Within PBE0@PBE, ordered GaSe0.875S0.125 (#156) (at 0.5 GPa) is found to have a calculated band gap of 2.1 eV.

InB5N5Sb (#156) was studied in rVV10, where its atomic volume equals 9 Å3/atom.

Within DFT (PBE), palladium is found to have an atomic volume of 15 Å3/atom. Experimentally, it has a volume of 14.75 Å³/atom (diffraction).

Within HSE06@PBE, Al4PAs2Sb (#6) (-0.75% biaxial strain in the (010) plane) is found to have a calculated band gap of 1.5 eV.

ordered W0.5Mo0.5O3 (#99) (-2% biaxial strain in the (001) plane) was studied in DFT (PBEsol), where its out-of-plane strain ε_⊥ for the (001) orientation equals 2.322 %.

ordered InSe0.5S0.5 (#164) (P3m1 order with 0% unlike pairs) was studied in PBE+D3(BJ), where its atomic volume equals 28 Å3/atom.

Within DFT (PBE), MgZnSi2O6 (#146) (-3.6% uniaxial strain along [11-20]) is found to have an electron effective mass of 0.40 m_0.

Within DFT (PBE), B20 manganese monosilicide (+0.5% biaxial strain in the (001) plane) is found to have an electronic density of states near the Fermi level (within about 0.2 eV) of 0.606 states/eV per atom, a degree of spin polarisation around E_F of -55.51 %, a largest single-site spin moment (m_max) of 1.029 μ_B, an energy difference ΔE with respect to the unstrained lattice of 0.665 meV per atom and an average in-plane stress (tensile positive) of 2.159 GPa. Measurements on unstrained MnSi (B20, P213) find an ordered moment of 0.4 μB (for Mn, approximate, low-temperature helical phase).

β1-PdZn was studied in DFT (PBE), where its B_0 equals 141 GPa.

ScPdSn (F-43m) (on the lattice of ThPdSn) was studied in DFT-LDA (remark: without LO-TO splitting), where its highest phonon wavenumber at q = 0 (without LO–TO splitting) equals 142 cm⁻¹.

Within MACE-MPA-0 (machine-learned potential), body-centered cubic tantalum is found to have a B_0 of 203 GPa. In the lab, it shows a bulk modulus of 200 GPa (298 K, isothermal).

Within PET-OMat-S (machine-learned potential), In3Al3PAs5 (#156) is found to have a lowest Γ-point phonon frequency excluding acoustic modes (imaginary reported as negative) of 32.73 cm⁻¹.

MgSn7O8 (I4mm) (+3.6% shear strain between [100] and [001]) was studied in MACE-MPA-0+D3(BJ) (machine-learned potential), where its energy difference ΔE with respect to the unstrained lattice equals 1.322 meV per atom and its τ equals 0.640 GPa.

Zn4SnGeSi2N8 (P1) (-3% uniaxial strain along [100], other dimensions held) was studied in SevenNet-l3i5+D3(BJ) (machine-learned potential), where its energy difference ΔE with respect to the unstrained lattice equals 10.98 meV per atom and its stress along the uniaxial loading direction (positive for tension) equals -10.36 GPa.

ordered Hf0.5Zr0.5O2 (#59) (+0.8% biaxial strain in the (001) plane) was studied in DFT (PBE), where its atomic volume equals 12 Å3/atom.

Within PBE+D3(BJ), Cd2Zn2S3Se (P3m1) (+3.6% uniaxial strain along [1-100], other dimensions held) is found to have a directionally averaged hole effective mass (harmonic mean) of 0.393 m_0, an energy difference ΔE with respect to the unstrained lattice of 7.940 meV per atom and a stress along the uniaxial loading direction (positive for tension) of 3.039 GPa.